SrRuFeO6 [P-31c], -4.5% biaxial strain in the (0001) plane, other dimensions held by mBEEF -> largest local magnetic moment (spin contribution) 2.375 μB
PbSb2O6-type MnSb<sub>2</sub>O<sub>6</sub> by r2SCAN meta-GGA -> lattice parameter along the a axis 5.216 Å, c-axis length 4.639 Å, crystallographic density D<sub>x</sub> 5.992 g cm⁻³, ⟨d<sub>NN</sub>⟩ 2.022 Å [measured: a = 5.207, c = 4.663 Å (298 K, diffraction)]